Simulation summary

SrAuGe3 (I4mm)
functional: HSE06 hybrid DFT
remark: doubtful: differences from other cells or methods may come from unequal k-meshes, smearings or other settings; without LO-TO splitting
highest phonon wavenumber at q = 0 (without LO–TO splitting): 222 cm⁻¹

zirconium nitride iodide (P4/nmm)
functional: HSE06+D3(BJ)
computed minimum vertical band gap: 2.755 eV

MgZnO$_2$ (P6$_3$mc)
functional: DSH
computed minimum vertical band gap: 4.842 eV
expt.: MgZnO2 (alloy, P63mc): band gap = 4.5 eV (film)

Mg$_5$ZnTe$_3$Se$_3$ (R3)
functional: AM05
enthalpy of formation: -0.91 eV atom⁻¹

BaPtGaSn$_2$ (I4mm)
functional: HISS
DOS within ~0.2 eV of E$_F$: 0.285 states/eV per atom

CsHS (P21/m)
functional: r2SCAN meta-GGA
lattice constant a: 4.888 angstrom
unit-cell edge length b: 5.387 angstrom
cell length c: 7.266 angstrom
density ρ: 2.949 g cm⁻³
nearest-neighbor distance averaged over all atoms: 1.971 angstrom
average distance from S to the nearest atom: 1.345 angstrom

CsRbH$_4$N$_2$ (Pm), (001) in-plane biaxial strain of +3%
functional: r2SCAN meta-GGA
longest H–X distance (X = first-shell neighbor): 1.025 angstrom
strain along the (001) plane normal: -1.889 %

SrLaInSn (F-43m)
functional: HSE06 hybrid DFT
remark: without LO-TO splitting
highest phonon wavenumber at q = 0 (without LO–TO splitting): 124 cm⁻¹

Al$_5$NP$_4$ (I-4)
functional: DFT (PBEsol)
K$_0$: 102 GPa

SrCa$_2$MgO$_4$ (Cmmm)
functional: DFT-LDA
electron band mass: 0.59 m0

SrBi2O4 (R-3m), +3% uniaxial strain along [11-20]
functional: HSE06+D3(BJ)
computed minimum vertical band gap: 3.558 eV

K2TlTaSe4 (I-42m), on the lattice of Rb2TlTaSe4
functional: HSE06 hybrid DFT
computed minimum vertical band gap: 3.035 eV

Co4MnNi3B4 (Amm2)
functional: HSE06 hybrid DFT
mean atomic volume: 9.0 Å³ per atom

Ca$_2$PtAu$_3$ (R-3m), fixed Ca$_2$PtNi$_3$ cell
functional: r2SCAN meta-GGA
ab-plane electron-phonon resistivity at 300 K: 13.30 micro-ohm cm
ρ$_{ph}$(300 K) along c: 18.53 micro-ohm cm
electron-phonon mass enhancement parameter λ: 0.302
electron mean free path (EMFP) at 300 K: 8.973 nm

CrCdInF$_6$ (P312)
functional: LDA+U
remark: without LO-TO splitting
highest phonon wavenumber at q = 0 (without LO–TO splitting): 506 cm⁻¹

Te2O3F2 (P-1), +1% biaxial strain in the (001) plane
functional: rVV10
E(ε) − E(0): 0.712 meV atom⁻¹
mean in-plane stress (negative in compression): 0.764 GPa

Ba$_2$CN$_2$I$_2$ (C2/m)
functional: PET-OMAD-S (machine-learned potential)
min. optical phonon freq. at Γ (imag. as negative): 55.31 cm⁻¹
lattice thermal conductivity at 300 K, averaged over x, y and z: 0.880 W m-1 K-1
average κ$_L$ at 300 K (isotopically pure): 0.879 W m-1 K-1

K2NaSbO4 (I-4)
functional: DFT-LDA
enthalpy of formation: -1.85 eV atom⁻¹

VMnSe$_2$ (P-4m2)
functional: rVV10
net magnetic moment μ: 0.00 μ_B/atom

LaFeF$_6$ (Fm-3m), (110) biaxial strain, ε$_∥$ = +1.6%, ε$_⊥$ = 0
functional: SCAN
highest spin magnetic moment among all atomic sites: 4.307 Bohr magnetons

SrSnP (P4/nmm)
functional: DFT (PBEsol)
remark: without LO-TO splitting
highest phonon wavenumber at q = 0 (without LO–TO splitting): 346 cm⁻¹

CaCAs$_2$ (R-3m)
functional: DFT-LDA
C$_{44}$: -2.01 GPa

YRhTe (F-43m), fixed ScRhTe cell
functional: B3LYP
computed band-gap energy: 1.66 eV

SnBiO$_2$Br (I4mm)
functional: DFT-LDA
mean atomic volume: 19.0 Å³ per atom